{"compound": "barium aluminum titanium oxide BaAl2TiO6", "space_group": "R32", "method": "r2SCAN+D3(BJ)-ATM", "volume [Å³/atom]": 10.7}
{"compound": "sodium lithium manganese oxide Na2Li2MnO4", "space_group": "Cmcm", "method": "PBE+U", "volume [Å³/atom]": 12.6}
{"compound": "SrH2 (strontium hydride)", "space_group": "Fm-3m", "experiment": "SrH2 (Pnma): volume = 14.93 Å³/atom (293 K, diffraction)", "method": "PBE", "volume [Å³/atom]": 16.9}
{"compound": "L12 MnPd3", "experiment": "MnPd3 (I4/mmm): volume = 14.83 Å³/atom (diffraction)", "method": "PBEsol", "volume [Å³/atom]": 14.3}
{"compound": "CdSn2O3", "space_group": "C2/m", "system": "-2.4% uniaxial strain along [010]", "method": "r2SCAN", "volume [Å³/atom]": 17.5}
{"compound": "potassium tantalum niobium oxide K3Ta2NbO9", "space_group": "P4/mmm", "system": "+1% biaxial strain in the (110) plane", "method": "MACE-MPA-0 (machine-learned potential)", "volume [Å³/atom]": 13.4}
{"compound": "Al5P4As", "space_group": "I-4", "method": "r2SCAN", "volume [Å³/atom]": 21.0}
{"compound": "SiGe", "space_group": "P63mc", "method": "PBE", "volume [Å³/atom]": 22.1}
{"compound": "CrSb2 (chromium diantimonide)", "space_group": "Fdd2", "system": "+3% biaxial strain in the (010) plane", "experiment": "unstrained CrSb2 (Pnnm): volume = 22.59 Å³/atom (diffraction)", "method": "PET-OMat-S (machine-learned potential)", "volume [Å³/atom]": 24.8}
{"compound": "Y2Ti2O3S3", "space_group": "P-4m2", "system": "at 7.5 GPa", "method": "MACE-MPA-0 (machine-learned potential)", "volume [Å³/atom]": 16.1}
{"compound": "CuH4CoO4", "space_group": "P-1", "method": "rVV10", "volume [Å³/atom]": 8.3}
{"compound": "indium gallium aluminum oxide InGaAl2O6", "space_group": "R3", "system": "+1% uniaxial strain along [0001]", "method": "PET-OMAD-S (machine-learned potential)", "volume [Å³/atom]": 9.9}